LDA (VWN) gives 2H-CuScO2 [P6_3/mmc] (at a pressure of 3 GPa) (remark: doubtful) a reciprocal of the direction-averaged inverse hole effective mass of 2.092 m0.

non-SCC DFTB (tight binding) predicts that 2H-silicon carbide (at a pressure of 10 GPa) has a V/N of 10 Å³ per atom. Measurements on SiC (P63mc) at ambient pressure find a volume of 10.34 Å³/atom (diffraction).

PBE+D3(BJ) predicts that 1T-titanium diselenide [P-3m1] has a V/N of 20 Å³ per atom. Measurements on it find a volume of 21.80 Å³/atom (diffraction).

PET-OMat-S (machine-learned potential) predicts that WGeSi [I4mm] has a bulk modulus K of 188 GPa.

DFT-r2SCAN gives ordered Sn0.75Ge0.25O2 [Cmmm] a computed band gap of 1.7 eV.

DFT (LDA) predicts that InSb3SeTe5 [Cm] has a V/N of 30 Å³ per atom.

BLYP gives Ba2BiTaO6 [R-3] an E − E(C2/m) of 0.96 meV atom⁻¹.

DFT-r2SCAN gives Ge2Bi2Te5 [Cm] a V/N of 33 Å³ per atom.

PET-OMat-S (machine-learned potential) predicts that SnGe6C [P3m1] has a V/N of 22 Å³ per atom.

PET-OMat-S (machine-learned potential) gives TiSiC2 [P3m1] (biaxially strained by -2% in the (0001) plane) a minimum optical phonon frequency ω_min at the Γ point (imaginary modes negative) of 169.4 cm⁻¹.

PET-OMat-S (machine-learned potential) gives NiCo2FeB2 [Cm] a polycrystalline shear modulus in the Voigt-Reuss-Hill approximation of 109.3 GPa, an E_Hill of 286.7 GPa, a Poisson's ratio ν_H in the Hill approximation of 0.311, a longitudinal wave speed c_L in a polycrystal of 7.056 km s⁻¹, a transverse sound velocity v_t of the polycrystalline aggregate of 3.692 km s⁻¹ and a Debye temperature from elastic wave velocities of 596.3 K.

GW (G0W0 from PBEsol) gives SnGeSe2 [Pmc21] (-1.5% biaxial strain in the (001) plane) a computed minimum direct band gap of 0.974 eV.

DFT-PBE gives Bi4Ni [P4/nbm] a DOS at the Fermi level of 0.508 states/eV per atom.

rVV10 gives SnF2Br2 [Cmmm] (+2.4% biaxial strain in the (010) plane) an E(ε) − E(0) of 10.32 meV atom⁻¹ and an average in-plane stress (σ_xx + σ_yy)/2 (tensile > 0) of 2.309 GPa.

DFT-PBE predicts that Mo2HfN3 [C2/m] (C2/m ordering, 33% unlike pairs) has a V/N of 11 Å³ per atom.

DFT (LDA) predicts that MoWS2Te2 [P-6m2] (remark: doubtful) has a C44 of 24.18 GPa and a Poisson's ratio ν_H in the Hill approximation of 0.186.

DFT-PBE gives palladium [Fm-3m] a C44 of 63.72 GPa, a Poisson's ratio ν_H in the Hill approximation of 0.382, a longitudinal wave speed c_L in a polycrystal of 4.425 km s⁻¹, a transverse sound velocity v_t of the polycrystalline aggregate of 1.937 km s⁻¹ and a Debye temperature from elastic wave velocities of 262.2 K. Experimentally, it has a C44 of 71.7 GPa (at room temperature, on a single crystal), a Poisson's ratio of 0.39 (296 K, annealed), a longitudinal speed of sound of 4.64 km/s (cubic, 0 K), a transverse speed of sound of 1900 m/s (fcc) and a Debye temperature of 274 K (bulk value).

AM05 gives IGZO [R3m] (-1% [11-20] uniaxial strain) an electron band mass of 0.19 m0. In experiments on unstrained InGaZnO4 (amorphous), the electron mass is 0.34 m_e.

LAK predicts that FeIr2Ni [P4/mmm] has a D(E) averaged from about 0.2 eV below to about 0.2 eV above E_F of 0.896 states/eV per atom, an average v_F of 3.554 10⁵ m/s, a spin polarization ratio near the Fermi energy of -0.69 % and a largest local spin magnetic moment μ_spin of 3.327 Bohr magnetons.

MS2 predicts that Au3Ag2Cu2In2 [P3m1] has a D(E) averaged from about 0.2 eV below to about 0.2 eV above E_F of 0.269 states/eV per atom.

PBE0@PBE predicts that ZrHf3O8 [Cmmm] has a computed minimum direct band gap of 6.410 eV.

DFT-PBE predicts that a sheet of ZrSSe (on the lattice of SnSSe) (remark: doubtful) has an electron affinity of 5.1 eV.

AM05 predicts that Ga2ZnNi [P-3m1] (at a pressure of 2 GPa) has a V/N of 15 Å³ per atom.

PBE+D3(BJ) predicts that antimony selenide [Pnma] (biaxially strained by -1.5% in the (100) plane) has a largest Se–ligand distance in the first coordination shell of 2.774 Å and an out-of-plane strain normal to (100) of 1.575 %.

PBE+U gives Al2Fe2CaO7 [R-3c] a net magnetic moment μ of 0.0 μ_B/atom.

revPBE predicts that PbMg2Si [P6_3/mmc] has a formation energy per atom of 0.4 eV per atom.

DFT (LDA) gives BiSbTe3 [Cm] (at 1 GPa) a V/N of 31 Å³ per atom.

vdW-DF gives SnCaHf2O6 [Amm2] a formation energy per atom of -3.2 eV per atom.

DFT-PBEsol gives Sn3Si7 [R3m] (+1.5% biaxial strain in the (0001) plane) an out-of-plane strain normal to (0001) of -0.669 %.

DFT-PBE gives ordered HgS0.5Te0.5 [P3m1] a bulk modulus K of 39 GPa.

PET-OMAD-S (machine-learned potential) predicts that ordered K0.5Li0.5Te [P6_3/mmc] (at a pressure of 1 GPa) has a V/N of 32 Å³ per atom.

rev-vdW-DF2 predicts that GeGa4Te7 [P-3m1] has a V/N of 27 Å³ per atom.